r2SCAN meta-GGA run on Nb12SnGe3 in Fm-3 finished: volume = 17.5 Å³ per atom
optB86b-vdW run on bismuth indium sulfide BiInS2 in #166 finished: volume = 26.4 Å³ per atom
r2SCAN meta-GGA run on VSi2O2N3 in #63 finished: density = 4.07 g/cm³, cohesive energy = 5.72 eV/atom
r2SCAN meta-GGA run on La8Ti2Nb2W12O51 in #147 finished: magnetic moment = 0.00 μB per atom
r2SCAN meta-GGA run on magnesium tin oxide MgSn2O3 in #62 finished: magnetic moment = 0.00 μB per atom
r2SCAN+rVV10 run on Cs4HgCdSn2 intermetallic in #12 finished: shear modulus = 5 GPa, Young's modulus = 13 GPa
r2SCAN meta-GGA run on zirconium indium antimonide Zr6InSb in #200, (1 1 0) surface plane finished: surface energy = 1.60 J/m²
r2SCAN meta-GGA run on MnOsAl4 intermetallic in #123 finished: volume = 13.9 Å³ per atom
r2SCAN+U run on cesium copper gold oxide Cs2CuAuO2 in #136, temperature: 300 finished: lattice thermal conductivity along c at 300 K by the Boltzmann equation in r2SCAN+U = 1.19 W/(m K)
r2SCAN meta-GGA run on lithium gallium nitride Li5GaN4 in #119 finished: bulk modulus = 88 GPa
r2SCAN meta-GGA run on NiPd4In5 in P4/mmm finished: magnetic moment = 0.00 μB per atom
HSE06 hybrid DFT run on Cs2CuSbSe4 in #70 finished: calculated band gap = 1.65 eV
r2SCAN meta-GGA run on LuNi2Cd intermetallic in #225 finished: magnetic moment = 0.00 μB per atom
HSE06 hybrid DFT run on potassium barium uranium oxide K4BaU3O12 in #42 finished: calculated band gap = 3.91 eV
HSE06 hybrid DFT run on potassium sodium aluminum arsenide KNa5AlAs3 in #2 finished: calculated least direct gap = 1.42 eV
r2SCAN+rVV10 run on sodium hafnium sulfide NaHf4S7 in #160, (0001) surface plane finished: surface energy = 0.15 J/m²
Boltzmann transport with scattering in proportion to the density of states (r2SCAN's bands fitted to HSE06's, without spin-orbit coupling) run on Bi3SbS6 in #166, temperature: 900, bands: hse06 finished: Seebeck coefficient without doping at 900 K, with scattering in proportion to the density of states = -598 μV/K
PBEsol, with HSE06's band energies run on beryllium phosphide BeP2 in #33, carriers: electrons finished: electron mobility from full matrix elements, along the best axis = 660 cm²/(V s), weighted electron mobility, the mobility times the density-of-states mass to the power 3/2 = 680 cm²/(V s), momentum relaxation time of electrons = 140 fs, size of the Seebeck coefficient with 10¹⁸ electrons per cm³, by that model = 430 μV/K, acoustic phonons' share of the electrons' resistance, to the nearest 5% = 5 %, electrons' density-of-states mass on HSE06's bands = 1.12 mₑ
r2SCAN meta-GGA run on 1T-LiVS2 finished: bulk modulus = 62 GPa
r2SCAN meta-GGA run on zirconium aluminum carbide Zr3Al3C in #227 finished: formation energy = -0.63 eV per atom
r2SCAN+rVV10 run on rhombohedral PbZrO3 in #161 finished: magnetic moment = 0.00 μB per atom
Boltzmann equation in PET-MAD, on a structure that the potential relaxed and DFT didn't run on LiBe2GaTe4 in I-42m, temperature: 300 finished: share of the lattice thermal conductivity that is tunnelling between modes at 300 K by the Boltzmann equation in a learned potential = 0.54 %, share of the heat-carrying phonons' scattering that is by four-phonon collisions at 300 K by the Boltzmann equation in a learned potential = 9.5 %, free path beyond which half of the heat is carried at 300 K by the Boltzmann equation in a learned potential = 152.3 nm, lattice thermal conductivity along a at 300 K by the Boltzmann equation in a learned potential = 14.09 W/(m K), lattice thermal conductivity along b at 300 K by the Boltzmann equation in a learned potential = 14.09 W/(m K), lattice thermal conductivity along c at 300 K by the Boltzmann equation in a learned potential = 15.94 W/(m K)
r2SCAN meta-GGA run on Hf4N3Se2 in #166 finished: volume = 15.3 Å³ per atom
r2SCAN+U run on copper scandium indium oxide Cu3Sc2InO6 in #193 finished: bulk modulus = 143 GPa
HSE06 hybrid DFT run on radium nickel oxide RaNiO3 in #194, temperature: 300 finished: lattice thermal conductivity along c at 300 K by the Boltzmann equation in HSE06 = 47.30 W/(m K)
DFT (PBEsol) run on scandium carbide ScC in #167 finished: density = 3.77 g/cm³, states at Fermi level = 0.60 per eV per atom; vs expt.: ScC (Fm-3m): density = 3.59 g/cm³
DFT (PBEsol) run on CaGa2O4 in Pnma, (001) surface finished: surface energy = 1.10 J/m²
r2SCAN meta-GGA run on silver indium sulfide AgInS2 in #33, (0 1 1) surface plane finished: surface energy = 0.45 J/m²
r2SCAN's bands with HSE06's correction to the gap (with spin-orbit coupling) run on PdS2 in C2/c, temperature: 600, carriers: electrons, doping: 19 finished: calculated band gap with spin-orbit coupling = 1.09 eV; vs expt.: PdS2 (Pbca): band gap = 0.7 eV
r2SCAN meta-GGA run on calcium nitride Ca3N2 in #61 finished: bulk modulus = 76 GPa
r2SCAN meta-GGA run on chromium tantalum oxide CrTaO4 in #13 finished: largest atomic moment = 2.42 μB, magnetisation = 0.00 T, lead of parallel spins over the best other order = -3 meV per magnetic atom
r2SCAN, from the optical spectrum run on lutetium selenide LuSe2 in #71 finished: plasma energy of the free electrons = 4.22 eV